Computed values

1. Rb4CdAs2 in R-3m: GW (G₀W₀@r²SCAN) computed band gap 1.60 eV
2. SrCaCu in P21/m: r2SCAN meta-GGA formation energy from the elements -0.06 eV/atom
3. scheelite-type BaMoO4 in I41/a: r2SCAN meta-GGA crystal density 4.91 g/cm³, formation energy with respect to competing phases -116 meV per atom, E_coh 5.93 eV/atom [observed: density 4.87 g/cm³ (scheelite, X-ray density, X-ray diffraction)]
4. Cu4CrF15 in C2/c: r²SCAN+U crystal density 4.44 g/cm³, formation energy with respect to competing phases 0 meV per atom
5. Cs2CuBi in Cmcm: r²SCAN+rVV10 crystal density 5.47 g/cm³, formation energy with respect to competing phases 96 meV per atom, E_coh 2.38 eV/atom
6. AgO in Pm-3n: r2SCAN meta-GGA net spin moment 0.00 μB/atom
7. chalcopyrite ZnSiN2: GGA-PBE net spin moment 0.00 μB/atom
8. LuCu5S4 in C2/c: HSE06 hybrid DFT computed band gap 2.37 eV
9. Tl3V2Br9 in P-3m1: r²SCAN+U+rVV10 net spin moment 0.00 μB/atom
10. NaHSO4·H2O in Cc: r2SCAN meta-GGA mean atomic volume 10.7 A^3/atom [observed: volume 10.83 Å³/atom (diffraction)]
11. ThCoAl2Si in I4mm: r2SCAN meta-GGA shear elastic modulus 71 GPa, Young's modulus (Y) 178 GPa
12. CuGeI3 in P3m1: r²SCAN+D4 net spin moment 0.00 μB/atom
13. Ti3Te in I4/mcm: r2SCAN meta-GGA crystal density 6.23 g/cm³, E_coh 4.45 eV/atom, density of states at the Fermi energy 0.739 per eV per atom
14. Nb5Cu4Si4 in I4/m: r2SCAN meta-GGA mean atomic volume 14.3 A^3/atom [observed: volume 14.38 Å³/atom (diffraction)]
15. U2MoOsC4 in Pmn21: r2SCAN meta-GGA net spin moment 0.28 μB/atom
16. CsFe2(PO4)2 in I-42m: r2SCAN meta-GGA crystal density 2.80 g/cm³, formation energy with respect to competing phases 29 meV per atom, E_coh 5.18 eV/atom
17. rock-salt PbTe: r²SCAN+rVV10 total (electronic + ionic) dielectric constant 275.1 [observed: static permittivity 400]
18. Fe3(OH)Cl5 in P31m: r²SCAN+rVV10 mean atomic volume 18.0 A^3/atom
19. Ba2SmFe3O8 in P4/mmm: r²SCAN+U (remark: 4f moments left out) max. atomic moment 3.86 μB, saturation magnetic polarisation Js 0.00 T, FM stabilisation energy against the most favourable competing order -247 meV per magnetic atom
20. K2LiAlF6 in P-3m1: r2SCAN meta-GGA computed minimum direct band gap 8.66 eV
21. Ra2BiI in R-3m, temperature: 300: Boltzmann equation in PET-MAD, on a structure that the potential relaxed and DFT didn't MLIP-predicted mean relative line width of the phonon modes at 300 K from the Peierls-Boltzmann equation 10.5 %
22. LaZrAs in I4/mmm: r²SCAN+rVV10 formation energy from the elements -1.15 eV/atom
23. Cu7O8 in Cmmm: r2SCAN meta-GGA max. atomic moment 0.55 μB, saturation magnetic polarisation Js 0.00 T, absolute spin polarisation at the Fermi level 0.0 %, FM stabilisation energy against the most favourable competing order -29.4 meV per magnetic atom
24. Li4ZrTiO6 in C2: r2SCAN meta-GGA mean atomic volume 9.6 A^3/atom
25. CsBe2GeAs3 in Ama2: r2SCAN meta-GGA net spin moment 0.00 μB/atom
26. FeMoF6 in P2/c: r²SCAN+U mean atomic volume 13.2 A^3/atom
27. HfWO5 in P-1: GGA-PBE net spin moment 0.00 μB/atom
28. MnNi3PtCu in C2: r2SCAN meta-GGA net spin moment 1.01 μB/atom
29. Cr2O3 in R-3c, transition: Néel: r²SCAN fit to orders Weiss constant from a fit to ordered spin states -322 K, spin-wave bandwidth (total-energy mapping method) 76 meV, spin-wave velocity (total-energy mapping) 16.9 km s⁻¹ [observed: Curie-Weiss temperature -485 K (Al2O3 type)]
30. Bi2O2S in Amm2: r²SCAN+rVV10 net spin moment 0.00 μB/atom
31. Na2MgPb in P63/mmc: r²SCAN+rVV10 crystal density 4.14 g/cm³, formation energy with respect to competing phases -31 meV per atom, E_coh 2.04 eV/atom, density of states at the Fermi energy 0.02 per eV per atom
32. Mn3Si in Pm-3n: r2SCAN meta-GGA formation energy from the elements -0.17 eV/atom [observed: Mn3Si (cubic, Fm-3m): formation enthalpy -110.5 kJ/mol (298 K)]